Calculated properties

Within rVV10, Ga2AlB2N5 (Imm2, orthorhombic) is found to have a distance from Ga to its farthest first-shell neighbor of 1.962 Å. YScInN3 (C2/m, monoclinic) (at p = 12 GPa) was studied in DFT-r2SCAN, where its distance from Sc to its farthest first-shell neighbor equals 2.324 Å and its volume change equals -5.627 %. KScSn2O6 (Amm2, orthorhombic) was studied in DFT-r2SCAN, where its harmonic average of the effective mass of holes over crystal directions equals 1.582 m0. Within DFT-HSE06, TiSn3S8 (R-3m, rhombohedral) (uniaxial strain ε = +2% along [11-20]) is found to have a calculated E_gap of 1.23 eV. PbSb2O6 (R3) was studied in DFT-HSE06, where its calculated E_gap equals 2.00 eV. Measurements on PbSb2O6 (P-31m) find an optical gap of 3.54 eV (taking the edge as indirect, at an unstated temperature, by diffuse reflectance, on a powder). Within DFT-PBEsol, half-Heusler niobium iron antimonide (ε = +4.5% along [001], all other strain components zero) is found to have a calculated E_gap of 0.41 eV. In experiments on unstrained NbFeSb (F-43m), the band gap is 0.41 eV (room-temperature FTIR reflectance). Hg3Zn5S8 (P3m1, trigonal) was studied in MACE-MPA-0 (machine-learned potential), where its second-order elastic constant C44 equals 21.10 GPa. Within DFT-PBEsol, Ni2AsBr (P-4m2, tetragonal) is found to have an incompressibility of 82 GPa. Within DFT-PBEsol, HfZr2CN2 (I4mm, tetragonal) (+2.4% biaxial (001) strain at constant perpendicular cell length) is found to have an electronic density of states near the Fermi level (within about 0.2 eV) of 0.286 states/eV per atom. L12 TiRh3 was studied in RPBE, where its V/N equals 14.6 Å³/atom. In experiments on it, the volume is 13.96 Å³/atom (diffraction). Within DFT-PBEsol, Cr2GaAs (P2_1, monoclinic) (+2.25% shear, axes [100] and [010]) is found to have an electronic density of states near the Fermi level (within about 0.2 eV) of 0.927 states/eV per atom, a DOS spin polarization near E_F of 21.70 %, a maximum local spin moment of 1.234 Bohr magnetons, a strain energy E_s of 1.944 meV atom⁻¹ and a shearing stress of 2.116 GPa. Within DFT-r2SCAN, SnMgSiGeN4 (Cm, monoclinic) ((001) plane strained biaxially by -1%) is found to have a CBM effective mass of 0.59 m0. Within CHGNet 0.3.0+D3(BJ) (machine-learned potential), CdMg2ZnTe4 (P-42m, tetragonal) is found to have a V/N of 32.1 Å³/atom. Co2AgCu (P-6m2, hexagonal) was studied in DFT-PBEsol, where its lowest optical phonon frequency at Γ (imaginary shown as negative) equals 69.50 1/cm. Within DFT-PBE, SnGe4Si (P3m1) (-2.25% biaxial strain in the (11-20) plane, other dimensions held) is found to have a strain energy E_s of 11.84 meV atom⁻¹ and an average of the two in-plane principal stresses (tension taken as positive) of -3.569 GPa. Li2Co3CuB (Fd-3m, cubic) was studied in DFT-PBE, where its V/N equals 10.3 Å³/atom.